DFT results

1. chalcopyrite ZnSiAs2: HSE06 calculated electronic band gap 1.7 eV; vs experiment: band gap = 1.74 eV (chalcopyrite, 300 K)
2. ZrTiIr intermetallic in #74, (013) face: r2SCAN E_vac − EF 3.9 eV
3. Cu7Ag3 intermetallic in #123, neutral copper vacancy: r2SCAN change in total supercell magnetisation on introducing a vacancy 0.00 Bohr magnetons
4. YSc2N3 in P-3m1, neutral N vacancy: r²SCAN with the RPA's correction RPA-corrected E_f(V_N) 2.96 eV
5. zirconium gallium carbide (Zr4Ga3C6) in #194: HSE06 calculated electronic band gap 0.0 eV
6. MnPd6Bi intermetallic in #123: r2SCAN crystallographic density Dx 11.68 g/cm^3, formation energy with respect to competing phases 2 meV atom⁻¹, atomisation energy per atom 4.07 eV atom⁻¹, DOS at EF 0.56 per eV per atom
7. hexagonal NbB2, dilute Ca solute: r2SCAN dilute heat of solution of Ca -0.52 eV, Ca solution enthalpy at saturation 0.18 eV, change in supercell volume due to one Ca atom 4.3 Å^3
8. (101) zircon-type TaBO4 surface: band alignment (HSE06, as a correction to r²SCAN) electron barrier height Φe from cubic SiC calculated with HSE06 1.41 eV, HSE06 VBO for holes coming from cubic SiC 1.61 eV, minimum band offset relative to cubic SiC at the most stable surface (HSE06) 1.41 eV
9. In4GeTe4 in #82: r²SCAN+rVV10 magnetic moment per atom 0.0 Bohr magnetons per atom
10. molybdenum cobalt carbide (Mo4Co2C) in #227: r2SCAN formation enthalpy 0.0 eV atom⁻¹
11. copper gallium selenide (Cu3GaSe4) in #121: r2SCAN crystallographic density Dx 5.70 g/cm^3, formation energy with respect to competing phases -1 meV atom⁻¹, atomisation energy per atom 3.48 eV atom⁻¹, DOS at EF 0.71 per eV per atom
12. neodymium rhodium antimonide (NdRh3Sb2) in #12: RPBE (remark: +0.08 eV on another face) RPBE adsorption energy difference E_ads(N) − E_ads(O) 0.753 eV
13. Bi2OS2 in #129: r²SCAN+rVV10 volume per atom 22 Å³ per atom
14. ZrCuSiAs-type LaZnAsO in #129: HSE06 calculated direct band gap 1.35 eV, calculated Eg^SOC 1.24 eV, crystallographic density Dx 6.41 g/cm^3, formation energy with respect to competing phases -119 meV atom⁻¹; vs experiment: band gap = 1.5 eV (tetragonal ZrCuSiAs-type, quoted from earlier work)
15. titanium bismuth telluride (Ti3BiTe) in #11: r2SCAN magnetic moment per atom 0.0 Bohr magnetons per atom
16. lithium barium cadmium arsenide (Li2Ba4Cd3As6) in #63: r²SCAN+rVV10 crystallographic density Dx 5.60 g/cm^3, formation energy with respect to competing phases -18 meV atom⁻¹, atomisation energy per atom 3.33 eV atom⁻¹
17. BiGeTe3 in #148: r²SCAN+D4 volume per atom 34 Å³ per atom
18. monoclinic LiVO3: DD-RSH-CAM calculated excess of the smallest direct bandgap over the fundamental bandgap at the DD-RSH-CAM level 0.12 eV
19. LaSn5 intermetallic in #71: r²SCAN+rVV10 shear modulus 28 GPa, modulus of elasticity in tension 71 GPa
20. pyrochlore Y2Zr2O7, start: r²SCAN: GW (G0W0 from r²SCAN) calculated electronic band gap 4.9 eV
21. zirconium palladium silicide (ZrPdSi) in #62: r2SCAN average vacancy-set energy 2.50 eV
22. zircon (ZrSiO4), interstitial selenium atom: r²SCAN, against HSE06's band edges donor ionization energy ΔED from the conduction band edge 3.79 eV, acceptor transition level relative to the valence band maximum 4.06 eV, ionization energy of the deepest defect level, measured from the nearer band edge 2.65 eV
23. MgB2O4 in #60: r2SCAN crystallographic density Dx 2.69 g/cm^3, formation energy with respect to competing phases 67 meV atom⁻¹, atomisation energy per atom 6.30 eV atom⁻¹
24. KPbBi intermetallic in #44: RPBE (remark: on (001)) areal double-layer capacitance Cdl from DFT-RPBE 11.1 μF/cm², potential of zero charge (RPBE) -2.15 V